InGaO3 [R32], (10-10)-plane biaxial strain: -0.75% by CHGNet 0.3.0 (machine-learned potential) -> volume 11.5 Å³/atom [observed: unstrained InGaO3 (P63/mmc): volume = 11.42 Å³/atom (diffraction)]